Simulation summary

rock-salt LaSb (space group Fm-3m); DFT-PBEsol; average volume per atom: 33.6 Å³/atom [experiment: volume 34.35 Å³/atom (diffraction)]
Ni4HfZrSi4 (space group Cmmm); MACE-MPA-0 (machine-learned potential); E_form: -0.80 eV per atom
LuSi2NbO8 (space group I-4m2), Fe-for-Si substitution (site 1 of 2), 1 in every 6 substituted; DFT-r2SCAN (remark: doubtful); net spin magnetization integrated over the cell: 2 Bohr magnetons
ordered Hf0.5Zr0.5PI, two-dimensional (2D) nanosheet; DFT-PBE; EA: 4.34 eV